Simulation summary

* Ruddlesden–Popper NaPrTiO₄ (100) surface, 7.4 Å slab: r²SCAN largest local spin magnetic moment μ_spin 1.891 Bohr magnetons
* CdSb₂O₆ [P3̄1m, trigonal]: HSE06@PBE calculated widest DOS gap near the Fermi level EF 3.319 eV, calculated HOMO-LUMO gap 3.319 eV; vs measured: optical gap 3.48 eV (at an unstated temperature, from a diffuse-reflectance Tauc plot, on a powder)
* BaSrZr₂As₄O₁₆ [C2/m, monoclinic]: PBEsol (remark: doubtful) electron effective mass m* 0.87 m₀
* Hf2Co2Pt2ZnAl [P-4m2], Li substituting for Zn, 1 in 4: PBEsol unit-cell edge length a 4.381 Å, lattice parameter c 6.163 Å, mean dopant-site bond length (CN = 8) 2.684 Å, ΔV_atom/V_atom -0.210 %
* Al₃As₂Sb (010) surface [Pmn2₁, orthorhombic], 12.4 Å slab: LDA calculated direct band gap 1.211 eV
* EuCd₂Sb₂ (0001) surface [P3̄m1, trigonal], 7.4 Å slab: PBEsol average nearest-neighbor distance 2.861 Å, slab thickness d between the centres of the outermost atoms 4.732 Å, smallest interatomic separation 2.747 Å
* MgLaAg [P31m, trigonal], platinum substitutional on silver (Pt_Ag) (next to 3 La and 6 Mg), 1/9 substitution: r²SCAN unit-cell edge length a 7.878 Å, lattice parameter c 4.346 Å, mean dopant-site bond length (CN = 9) 2.922 Å, ΔV_atom/V_atom -1.120 %
* Ca₄Al₃Si [Pmm2, orthorhombic], neutral aluminum antisite on the silicon site (Al_Si), 32-site supercell, all Δμ = 0 relative to the elemental phases: r²SCAN+D3(BJ) E_f 0.96 eV
* Sr₄As₂ClBr [P2/m, monoclinic]: HSE06 VRH shear modulus G 17.52 GPa, E_VRH 43.81 GPa, polycrystalline Poisson's ratio ν (Hill average) 0.250, polycrystalline P-wave velocity 3.661 km s⁻¹, polycrystalline transverse sound velocity 2.112 km s⁻¹, elastic-constant Debye temperature TD 218.7 K
* Rh₄Pt₅ [I4/mmm, tetragonal]: PBEsol bulk elastic modulus 292 GPa
* VAu [P21/m], (100) surface, 5.5 Å film: HSE06 work function 4.27 eV
* MoNi9Al2 [P4/mmm]: r²SCAN+rVV10 (remark: doubtful: the average over energy may be far from the value at the Fermi level itself, and can even change the other way) density of electronic states g(E) within roughly 0.4 eV on either side of the Fermi level 0.646 states/eV per atom
* TiNb₂As [I4̄, tetragonal]: HSE06 calculated VBM–CBM gap 0.00 eV
* InAlTe₃ [P2₁/c, monoclinic]: HSE03 calculated direct band gap 1.310 eV
* Hf3TaFe4 [P4/mmm], (110) surface, 8.7 Å film: PET-OMat-S (machine-learned potential) E_surf 2.09 J/m²
* Ba4Mg3 [Cmmm]: mBEEF density of electronic states g(E) within roughly 0.4 eV on either side of the Fermi level 1.349 states/eV per atom